Simulation summary

Formula & Space group & Case & Theory & Remark & Result & measured \\
\hline
V3MnGa2C2 & P-6m2 & - & optPBE-vdW & doubtful: it includes the strain energy of another functional's geometry & formation enthalpy -0.44 eV atom⁻¹ & - \\
Re3MoS4Te4 & R3m, No. 160 & - & DFT-LDA & - & calculated band gap 0.00 eV & - \\
Mn3Al2B2 & Cmmm & spins alternating (001) planes & HSE & - & DOS near EF (about ±0.4 eV) 0.240 states/eV per atom; maximum spin magnetic moment on a single atom 3.135 Bohr magnetons & - \\
Co5Ru4Ni & P3m1 & - & GGA-PBEsol & - & atomic volume 11.7 Å^3/atom & - \\
Cr3GaTiSe8 & R3m, No. 160 & two-up, one-down spin sequence & M06-SX & - & maximum spin magnetic moment on a single atom 3.210 Bohr magnetons & - \\
LiNbFeSn & F-43m, No. 216 & - & GGA-PBEsol & - & bulk modulus K 157 GPa & - \\
In3GaAl3P7 & R3m, No. 160 & +2% biaxial strain in (0001), no Poisson relaxation & HSE & - & calculated band gap 1.83 eV & - \\
Ruddlesden-Popper Sr2SnO4 & I4/mmm & -2% uniaxial strain along [110] & HSE & - & calculated band gap 4.60 eV & unstrained Sr2SnO4 (Cmce): optical gap = 4.6 eV (roughly, at an unstated temperature, by optical absorption) \\
Sr2HfNbSe6 & P4/mmm, No. 123 & - & SOGGA & - & DOS near EF (about ±0.2 eV) 0.328 states/eV per atom & - \\
CAtN & R3m, No. 160 & - & PET-MAD-S 1.6+D3(BJ) (machine-learned potential) & - & lowest optical phonon frequency at Γ (imaginary shown as negative) 170.2 1/cm & - \\
C8H7SbO2 & P21, No. 4 & - & DFT-LDA & doubtful: it includes the strain energy of another functional's geometry & formation enthalpy -0.07 eV atom⁻¹ & - \\
C6H6N2OS2 & P21 & at 1 GPa & SevenNet-0+D3(BJ) (machine-learned potential) & doubtful: it relaxed to a cell whose proportions differ from the given one's by over 8% & atomic volume 9.8 Å^3/atom & C6H6N2OS2 (P21) at ambient pressure: volume = 11.79 Å³/atom (203 K, diffraction) \\
W2Mo2P5As3 & Cm, No. 8 & - & r²SCAN & - & formation enthalpy -0.33 eV atom⁻¹ & - \\
Mn3AlB4 & Pmmm & +2% biaxial strain in the (001) plane & TM & - & total magnetic moment per atom 0.29 Bohr magnetons per atom & - \\
BaSrTa2O6 & P4/mmm, No. 123 & - & GGA-PBEsol & - & atomic volume 13.3 Å^3/atom & - \\
CsKNa2Mg4As4 & I4mm & - & mBJ & - & average electron effective mass 0.26 m0 & - \\
C5H5ClIN & P21/m, No. 11 & - & r²SCAN+D3(BJ) & - & formation enthalpy -0.16 eV atom⁻¹ & - \\
ZnSiO3 & R3c & - & SevenNet-0 (machine-learned potential) & - & polycrystalline shear modulus in the Voigt-Reuss-Hill approximation 118.0 GPa; Hill-averaged Young's modulus 299.1 GPa; C11 438.6 GPa; C12 186.7 GPa; C13 100.3 GPa; C33 325.6 GPa & - \\
TeO2Br2 & P4/mmm, No. 123 & - & PBEsol+D3 & - & DOS near EF (about ±0.2 eV) 0.613 states/eV per atom & - \\
BaLa2O4 & Cmcm, No. 63 & - & r²SCAN & - & atomic volume 18.3 Å^3/atom & - \\
Al5Zn & Pmma, No. 51 & - & rev-vdW-DF2 & - & DOS near EF (about ±0.4 eV) 0.373 states/eV per atom & - \\
AgCuSnTe3 & P21/m, No. 11 & -0.8% [100] uniaxial strain & SevenNet-l3i5 (machine-learned potential) & - & energy relative to the unstrained structure 0.291 meV atom⁻¹; tension-positive uniaxial stress -0.372 GPa & - \\
Hf2ZrV3N6 & P-62m & - & HSEsol & - & DOS near EF (about ±0.4 eV) 0.385 states/eV per atom & - \\
Pb2AgCuS2F2 & P-4m2, No. 115 & - & HSE12 & - & calculated band gap 2.42 eV & - \\